First-principles data

formula	symmetry	case	theory	remark	result	observed
delafossite CuInO₂	R3̄m	F_O defect, 1 out of 14	DFT (PBE)	doubtful: it includes the strain energy of another functional's geometry	substitutional energy -0.30 eV	-
stishovite (SiO2)	P42/mnm	Ag substituting for Si, 1 in 8	DFT (PBEsol)	-	substitutional energy 10.60 eV	-
NbCoPb	F4̄3m	(110) facet, 10.6 Å thick film	DFT (PBE)	-	electron affinity 4.18 eV	-
HfReSi	P31m	-	vdW-DF-cx	-	electronic DOS in a window of about ±0.4 eV centered on the Fermi energy 0.284 states/eV per atom	-
Mn₂Fe₂Pt₅Ni₇	P2	-	DFT (PBEsol)	-	atomic volume 12.4 A^3/atom	-
Mo	-	(110) facet, 13.4 Å thick film	DFT (PBE)	-	work function φ 4.55 eV	work function = 4.95 eV ((110) face)
orthorhombic ZnGeN₂	Pna2₁	(100) facet, 11.0 Å thick film	DFT (PBE)	-	average distance from each atom to its closest neighbor 1.868 Å; film thickness (nucleus to nucleus) 9.454 Å; shortest interatomic distance 1.767 Å	-
ZrPtSi₂	Pmn2₁	-	r2SCAN meta-GGA	-	electronic DOS in a window of about ±0.4 eV centered on the Fermi energy 0.319 states/eV per atom	-
La₄Y₂O₉	C2/m	-	DFT-LDA	-	computed bandgap 3.78 eV	-
C	R-3m	sheet, 5 layers	SCC-DFTB+LJ (tight binding)	-	computed bandgap 0.00 eV	C (graphene): band gap = 0.5 eV (monolayer, film, epitaxial layer periodically bonded to SiC substrate, grown at 1360 C; not free-standing graphene, angle-resolved photoemission)
MgPb	-	(100) thin film, ca. 11 Å thick, in the ordered crystal's own setting, outermost Mg sites occupied by Li	DFT (PBEsol)	-	average distance from each atom to its closest neighbor 3.047 Å; separation of the outermost nuclei along the surface normal 7.821 Å; distance from a substituted site to the nearest host atom in the film 3.029 Å	-
CuAl₃	R3̄m	(112̄0) facet, 7.1 Å thick film	DFT (PBE)	-	E_surf 0.96 J m-2	-